Computed values

C4H12Cl2CoN20 in P4nc, at 16 GPa
functional: r2SCAN meta-GGA
cell length a: 8.730 Å
cell parameter along the c axis: 7.775 Å
volumetric mass density: 2.635 g/cm3
mean NN distance: 1.210 Å
min. H–1NN distance: 1.005 Å
maximum first-shell H–neighbour separation r_max: 1.024 Å
observed: C4H12Cl2CoN20 (P4nc) at ambient pressure: a = 9.739, c = 8.414 Å (153 K, diffraction)

AlAsCsH in P3m1, biaxially strained by +0.8% in the (0001) plane
functional: HSE06 hybrid DFT
cell length a: 4.178 Å
cell parameter along the c axis: 6.641 Å
volumetric mass density: 3.901 g/cm3
mean NN distance: 2.156 Å
min. As–1NN distance: 2.520 Å
maximum first-shell As–neighbour separation r_max: 2.520 Å